{"formula": "Cr2OF3", "sg": "C2/c, no. 15", "case": "transition: Curie", "xc": "r2SCAN+U fit to orders", "θ_CW (fit to energies of magnetic configurations) [K]": -59}
{"formula": "Ba3Tc2O7", "sg": "I4/mmm, no. 139", "case": "transition: Néel", "xc": "r2SCAN fit to orders", "θ_CW (fit to energies of magnetic configurations) [K]": -1416, "magnon bandwidth from energy mapping [meV]": 229, "magnon velocity v_m by energy-mapping analysis [km/s]": 91.1}
{"formula": "NaScV3O5", "sg": "Pmc21", "case": "transition: Néel", "xc": "r2SCAN+U fit to orders", "θ_CW (fit to energies of magnetic configurations) [K]": -1583}
{"formula": "hausmannite (manganomanganic oxide)", "case": "transition: Néel", "xc": "r2SCAN+U fit to orders", "θ_CW (fit to energies of magnetic configurations) [K]": -233, "observed": "Curie-Weiss temperature = -230 K (tetragonal spinel, from susceptibility at 80-340 K, magnetic susceptibility)"}
{"formula": "CoFeGaO4", "sg": "Imma, no. 74", "case": "transition: Néel", "xc": "r2SCAN+U fit to orders", "θ_CW (fit to energies of magnetic configurations) [K]": 57}
{"formula": "Tl2MnCl6", "sg": "I-4, no. 82", "case": "transition: Néel", "xc": "r2SCAN+U fit to orders", "θ_CW (fit to energies of magnetic configurations) [K]": -168, "magnon bandwidth from energy mapping [meV]": 12, "magnon velocity v_m by energy-mapping analysis [km/s]": 9.2}
{"formula": "MnAs2O5", "sg": "P1, no. 1", "case": "transition: Curie", "xc": "r2SCAN+U fit to orders", "θ_CW (fit to energies of magnetic configurations) [K]": -237, "magnon bandwidth from energy mapping [meV]": 24}
{"formula": "barium chromate(V)", "sg": "C2, no. 5", "case": "transition: Curie", "xc": "r2SCAN fit to orders", "θ_CW (fit to energies of magnetic configurations) [K]": 35, "magnon bandwidth from energy mapping [meV]": 31, "magnon stiffness by total-energy mapping analysis [meV Å²]": 65, "observed": "Ba3Cr2O8 (R-3m): Curie-Weiss temperature = -6.6 K (by magnetic susceptibility, on a polycrystal)"}
{"formula": "TlNiCl3", "sg": "Pm-3m, no. 221", "case": "transition: Néel", "xc": "r2SCAN+U fit to orders", "θ_CW (fit to energies of magnetic configurations) [K]": -579, "magnon bandwidth from energy mapping [meV]": 125, "magnon velocity v_m by energy-mapping analysis [km/s]": 52.9}
{"formula": "Ac2NiMnO6", "sg": "Fm-3m, no. 225", "case": "transition: Curie", "xc": "r2SCAN+U fit to orders", "θ_CW (fit to energies of magnetic configurations) [K]": 461, "magnon bandwidth from energy mapping [meV]": 265, "magnon stiffness by total-energy mapping analysis [meV Å²]": 184}
{"formula": "Co3MnO4", "sg": "Pmn21, no. 31", "case": "transition: Curie", "xc": "r2SCAN+U fit to orders", "θ_CW (fit to energies of magnetic configurations) [K]": -561}
{"formula": "TcI2Cl2", "sg": "P2/c, no. 13", "case": "transition: Néel", "xc": "r2SCAN+rVV10 fit to orders", "θ_CW (fit to energies of magnetic configurations) [K]": -208}
{"formula": "BaCo2O4", "sg": "Ima2", "case": "transition: Néel", "xc": "r2SCAN+U fit to orders", "θ_CW (fit to energies of magnetic configurations) [K]": -1093, "magnon bandwidth from energy mapping [meV]": 136, "magnon velocity v_m by energy-mapping analysis [km/s]": 33.6}
{"formula": "La2Mn7O10", "sg": "I-4m2, no. 119", "case": "transition: Curie", "xc": "r2SCAN+U fit to orders", "θ_CW (fit to energies of magnetic configurations) [K]": -997}
{"formula": "Mn2OI2", "sg": "I4/mmm, no. 139", "case": "transition: Néel", "xc": "r2SCAN+U+rVV10 fit to orders", "θ_CW (fit to energies of magnetic configurations) [K]": -527, "magnon bandwidth from energy mapping [meV]": 43, "magnon velocity v_m by energy-mapping analysis [km/s]": 12.5}
{"formula": "ZnNi2Co2O5", "sg": "Immm, no. 71", "xc": "r2SCAN+U fit to orders", "θ_CW (fit to energies of magnetic configurations) [K]": -198}
{"formula": "orthorhombic LaFeO3", "sg": "Pnma", "case": "transition: Néel", "xc": "r2SCAN+U fit to orders", "θ_CW (fit to energies of magnetic configurations) [K]": -1019, "magnon bandwidth from energy mapping [meV]": 91, "magnon velocity v_m by energy-mapping analysis [km/s]": 31.1, "observed": "Curie-Weiss temperature = -2000 K (very approximate, Curie-Weiss law poorly obeyed)"}
{"formula": "CrVO3F", "sg": "Amm2", "case": "transition: Curie", "xc": "PBE+U fit to orders", "θ_CW (fit to energies of magnetic configurations) [K]": 131, "magnon bandwidth from energy mapping [meV]": 195, "magnon stiffness by total-energy mapping analysis [meV Å²]": 118}
{"formula": "CsFeSnS4", "sg": "Cm, no. 8", "case": "transition: Néel", "xc": "r2SCAN+rVV10 fit to orders", "θ_CW (fit to energies of magnetic configurations) [K]": -1468, "magnon bandwidth from energy mapping [meV]": 122, "magnon velocity v_m by energy-mapping analysis [km/s]": 66.1}
{"formula": "Cs2CrO3", "sg": "C2/c, no. 15", "case": "transition: Curie", "xc": "r2SCAN+U fit to orders", "θ_CW (fit to energies of magnetic configurations) [K]": 123, "magnon bandwidth from energy mapping [meV]": 64, "magnon stiffness by total-energy mapping analysis [meV Å²]": 10}
{"formula": "CrTi2O6", "sg": "C2/m, no. 12", "case": "transition: Curie", "xc": "r2SCAN+U fit to orders", "θ_CW (fit to energies of magnetic configurations) [K]": 177, "magnon bandwidth from energy mapping [meV]": 90, "magnon stiffness by total-energy mapping analysis [meV Å²]": 82}
{"formula": "manganic oxide", "sg": "Cc, no. 9", "case": "transition: Curie", "xc": "r2SCAN+U fit to orders", "θ_CW (fit to energies of magnetic configurations) [K]": 240, "magnon bandwidth from energy mapping [meV]": 66, "magnon stiffness by total-energy mapping analysis [meV Å²]": 55, "observed": "Mn2O3 (γ, I41/amd): Curie-Weiss temperature = -150 K (approximate)"}
{"formula": "KFePO4", "sg": "P-1", "case": "transition: Néel", "xc": "r2SCAN+U fit to orders", "θ_CW (fit to energies of magnetic configurations) [K]": 81, "magnon bandwidth from energy mapping [meV]": 31, "magnon velocity v_m by energy-mapping analysis [km/s]": 2.3}
{"formula": "BaSrNiPoO6", "sg": "I-4, no. 82", "case": "transition: Néel", "xc": "r2SCAN+U fit to orders", "θ_CW (fit to energies of magnetic configurations) [K]": -302, "magnon bandwidth from energy mapping [meV]": 69, "magnon velocity v_m by energy-mapping analysis [km/s]": 43.1}
{"formula": "MnFeGeO4", "sg": "Cmc21, no. 36", "case": "transition: Curie", "xc": "r2SCAN+U fit to orders", "θ_CW (fit to energies of magnetic configurations) [K]": -54}
{"formula": "Rb2NiVCl6", "sg": "Fm-3m", "case": "transition: Curie", "xc": "r2SCAN+U fit to orders", "θ_CW (fit to energies of magnetic configurations) [K]": 129, "magnon bandwidth from energy mapping [meV]": 60, "magnon stiffness by total-energy mapping analysis [meV Å²]": 118}
{"formula": "CuMn2InTe4", "sg": "I-42m, no. 121", "case": "transition: Néel", "xc": "r2SCAN+rVV10 fit to orders", "θ_CW (fit to energies of magnetic configurations) [K]": -357, "magnon bandwidth from energy mapping [meV]": 29, "magnon velocity v_m by energy-mapping analysis [km/s]": 14.1}
{"formula": "BaSrCrF6", "sg": "Pmmm, no. 47", "case": "transition: Néel", "xc": "r2SCAN+U fit to orders", "θ_CW (fit to energies of magnetic configurations) [K]": -135, "magnon bandwidth from energy mapping [meV]": 16, "magnon velocity v_m by energy-mapping analysis [km/s]": 10.5}
{"formula": "cobaltous sulfide", "sg": "F-43m, no. 216", "case": "transition: Néel", "xc": "r2SCAN fit to orders", "θ_CW (fit to energies of magnetic configurations) [K]": -1103, "observed": "CoS (P63/mmc): Curie-Weiss temperature = -645 K"}
{"formula": "cobaltic fluoride", "sg": "Cmmm, no. 65", "case": "transition: Néel", "xc": "r2SCAN+U fit to orders", "θ_CW (fit to energies of magnetic configurations) [K]": -1000, "magnon bandwidth from energy mapping [meV]": 114, "magnon velocity v_m by energy-mapping analysis [km/s]": 38.2}
{"formula": "NaCrCl3", "sg": "Cc", "case": "transition: Curie", "xc": "r2SCAN+rVV10 fit to orders", "θ_CW (fit to energies of magnetic configurations) [K]": 249}
{"formula": "Rb2TiVF6", "sg": "C2/m, no. 12", "case": "transition: Curie", "xc": "r2SCAN+U fit to orders", "θ_CW (fit to energies of magnetic configurations) [K]": -636, "magnon bandwidth from energy mapping [meV]": 180}